First-principles data

- CrSO4 in No. 15: DFT (PBEsol) mean distance from the Cr site to its 4 nearest neighbours 1.991 Å
- Sr3CoN3 in No. 63: r2SCAN meta-GGA (remark: doubtful) electron effective mass 2.75 m_e
- Al7PAs4Sb2 in No. 160: BEEF-vdW formation energy -0.37 eV/atom
- Ni3In2Te2 in No. 12: r2SCAN meta-GGA shortest distance from In to its first shell of neighbours 2.662 Å, longest distance from In to its first shell of neighbours 2.683 Å
- MnIrO4 in No. 10, (100) in-plane biaxial strain of -1%: r2SCAN meta-GGA (remark: doubtful) magnetic moment 0.34 μB/atom
- CeAg3As2 in No. 164: r²SCAN+SOC computed band gap 0.00 eV
- cubic Cs2AgBiBr6, (001) in-plane biaxial strain of +1.2%: PET-OMat-S (machine-learned potential) energy relative to the unstrained cell 0.817 meV/atom, mean in-plane stress, positive in tension 0.296 GPa
- NpAsS in No. 129: OFR2 volume 20.2 Å³/atom
- L12 Fe3Pt, +4.5% uniaxial strain parallel to [110]: v2-sregTM magnetic moment 2.22 μB/atom [experiment: unstrained Fe0.75Pt0.25 (Pm-3m): saturation moment per atom 2.15 μB]
- Fe2Ru2Pt4Ni5 in No. 8: r²SCAN+rVV10 magnetic moment 1.11 μB/atom
- K2H4CoTe2O10 in P-1: HSE12s onset of strong absorption (10 per μm) 2.672 eV, reflectance at 589 nm 19.52 %, refractive index at 589 nm 2.583, extinction coefficient at 589 nm 0.000, refractive index at 193 nm 1.681, extinction coefficient at 193 nm 0.593
- MgSn2I6 in C2/m: DFT-LDA volume 35.4 Å³/atom
- CTe2 in No. 60, at 1 gigapascals: r²SCAN+D3(BJ) electron effective mass 0.54 m_e
- FeWSe4 in P2/c: HSE06 hybrid DFT computed band gap 0.00 eV
- Zr4NbN4 in No. 87, using the Ti4NbN4 cell parameters: r2SCAN meta-GGA mean distance to the nearest neighbour 2.115 Å, mean distance from the Zr site to its 5 nearest neighbours 2.136 Å
- alpha-Ti3C2Si, (10-10) biaxial strain, ε∥ = +3%, ε⊥ = 0: r2SCAN meta-GGA density of states within about 0.4 eV of the Fermi level 0.323 states/eV per atom, energy relative to the unstrained cell 30.05 meV/atom, mean in-plane stress, positive in tension 12.37 GPa
- KMnBiCl6 in No. 149, AFM stacking of FM (10-11) layers: r2SCAN meta-GGA magnetic moment 0.00 μB/atom
- FeCo2PtN in No. 123, at 9 gigapascals: DFT (PBEsol) change in volume -3.172 %
- FeCoSn in No. 156: WC (remark: doubtful: it includes the strain energy of another functional's geometry) formation energy 0.10 eV/atom
- Co6Al in No. 148: r2SCAN meta-GGA density of states within about 0.2 eV of the Fermi level 0.970 states/eV per atom, spin polarisation near the Fermi level -69.63 %, largest spin moment on one atom 1.903 μB
- Bi2Se3 in No. 166, at 2 gigapascals: vdW-DF density of states within about 0.2 eV of the Fermi level 0.354 states/eV per atom
- perovskite CdTiO3 in No. 62: r²SCAN+SOC computed smallest direct gap 2.603 eV [experiment: band gap 2.8 eV (powder, diffuse reflectance)]
- Sr2Ag4Si3 in No. 119: r2SCAN meta-GGA density 5.754 g/cm³, mean distance to the nearest neighbour 2.708 Å, lattice constant a 4.426 Å, lattice constant c 20.36 Å, mean distance from the Ag site to its first shell of neighbours 2.569 Å
- V3B4 in No. 71: DFT (PBEsol) density of states within about 0.2 eV of the Fermi level 0.403 states/eV per atom
- ScBiO3 in No. 9, -0.75% uniaxial strain parallel to [001]: r2SCAN meta-GGA computed band gap 3.03 eV
- Rh5Ag3 in No. 25: r2SCAN meta-GGA density of states within about 0.2 eV of the Fermi level 1.339 states/eV per atom
- BaAlBr6 in Fm-3m: AM05 lowest optical phonon at the zone centre (negative if imaginary) -25.12 cm⁻¹
- Ag2FeCuAs2O8 in No. 81: DFT (PBEsol) (remark: doubtful) lattice constant c 6.002 Å
- C2I4O2Pt2 in No. 15, (010) in-plane biaxial strain of +0.8%: r²SCAN+D3(BJ) longest distance from O to its first shell of neighbours 1.137 Å, strain normal to the (010) plane -0.902 %
- Ni8N in Fm-3m: MACE-MPA-0 (machine-learned potential) lowest optical phonon at the zone centre (negative if imaginary) 111.0 cm⁻¹
- post-perovskite CaRhO3: r2SCAN meta-GGA density of states within about 0.2 eV of the Fermi level 0.273 states/eV per atom, spin polarisation near the Fermi level -99.11 %, largest spin moment on one atom 0.583 μB
- Bi2GaS4Cl in No. 12, at 1.5 gigapascals: DFT (PBEsol) (remark: doubtful: it relaxed to a cell whose proportions differ from the given one's by over 8%) hole mass (harmonic mean over directions) 0.791 m_e